Simulation summary

At the r2SCAN+D3(BJ) level, 2H-WS₂ (ε_[112̄0] = +2%, uniaxial) shows a volume of 18.2 Å³ per atom. Measurements on unstrained WS2 (P63/mmc) find a volume of 17.68 Å³/atom (diffraction).

At the RPA@r2SCAN level, NaAlGeO₄ in I4̄ shows an energy of formation of -2.50 eV per atom.

At the HSE06 level, ZrNbSe₄ in P2/m (remark: doubtful: it includes the strain energy of another functional's geometry) shows an energy of formation of -1.17 eV per atom.

At the HSE06 level, BaMgAsBr in P4/nmm (+2% biaxial strain in (110), no Poisson relaxation) shows a computed band gap of 1.82 eV.

At the r²SCAN level, Ba2HfSe4 in I4/mmm (+1.5% biaxial strain in the (001) plane) (remark: without LO-TO splitting) shows a top optical phonon of 210 cm⁻¹.

At the r²SCAN level, PbCd₂Te₃ in Cc (remark: without LO-TO splitting) shows a top optical phonon of 145 cm⁻¹.

At the rVV10 level, H2SeCl in P1 (at 2 GPa) shows a longest distance from Cl to its first shell of neighbours of 1.339 Å and a change in volume of -12.94 %.

According to PBEsol, SnSi₂Ge₃ in P3m1 (-1.5% biaxial strain parallel to (0001)) has a strain normal to the (0001) plane of 0.778 %.

At the PET-OMAD-S (machine-learned potential) level, NaAuSe₂ in C2/m (remark: without LO-TO splitting) shows a top optical phonon of 217 cm⁻¹. As measured, NaAuSe2 (P21/c) has a highest zone-centre phonon of 236 cm⁻¹ (powder, far-IR absorption).

At the LDA level, LaRh2SiAs in I4mm shows a density of states within about 0.2 eV of the Fermi level of 0.589 states/eV per atom.

At the PBEsol level, Fr₅HBr₄ in I4/m (remark: without LO-TO splitting) shows a top optical phonon of 411 cm⁻¹.

According to DD-RSH-CAM, B₃As₂Sb in I4̄m2 (+2% biaxial strain in (001), no Poisson relaxation) has a computed smallest direct gap of 1.391 eV.

According to r²SCAN, In₃N₂P in P3m1 (ε_[112̄0] = +2%, uniaxial) has a lowest optical phonon at the zone centre (negative if imaginary) of 36.51 cm⁻¹.

According to MACE-MPA-0 (machine-learned potential), Pb3Ge2HgTe6 in C2/m has a bulk modulus of 38 GPa.

At the r²SCAN level, double perovskite Sr₂AlTaO₆ (+1% biaxial strain parallel to (110)) shows a lowest optical phonon at the zone centre (negative if imaginary) of 39.96 cm⁻¹, a mean electronic relative permittivity of 4.013 and a long-wavelength refractive index (mean over directions) of 2.003.

At the PBEsol level, Hf2VC2 in R-3m shows a volume of 12.9 Å³ per atom.